In experiments on CuRhO2 (R-3m), the volume is 11.71 Å³/atom (diffraction). We ran vdW-DF-cx on delafossite CuRhO2 (space group R-3m) and found that its volume per atom is 12 A^3/atom.
When monoclinic ordered Sc0.25Ga0.75N (space group Cm, monoclinic) is calculated with PBEsol, the volume per atom is 12 A^3/atom.
Experiment gives CdS (F-43m) a volume of 24.81 Å³/atom (diffraction). When hexagonal CdS (space group P6_3/mmc, hexagonal) is calculated with PET-MAD-S 1.6 (machine-learned potential), the volume per atom is 20 A^3/atom.
We ran PET-MAD-S 1.6 (machine-learned potential) on hexagonal AuRu (space group P-6m2, hexagonal) and found that its volume per atom is 15 A^3/atom.
In the lab, GaP (F-43m) shows a volume of 20.24 Å³/atom (diffraction). We ran PBE on zinc-blende GaP (space group F-43m) and found that its volume per atom is 21 A^3/atom.
We ran PBEsol on L10 AlTi and found that its volume per atom is 16 A^3/atom.
We ran LDA on tetragonal CdS2SeZn2 (space group I-4m2, tetragonal) and found that its volume per atom is 21 A^3/atom.
We ran PET-OMAD-S (machine-learned potential) on CuAu-ordered GaSb0.5As0.5 and found that its volume per atom is 26 A^3/atom.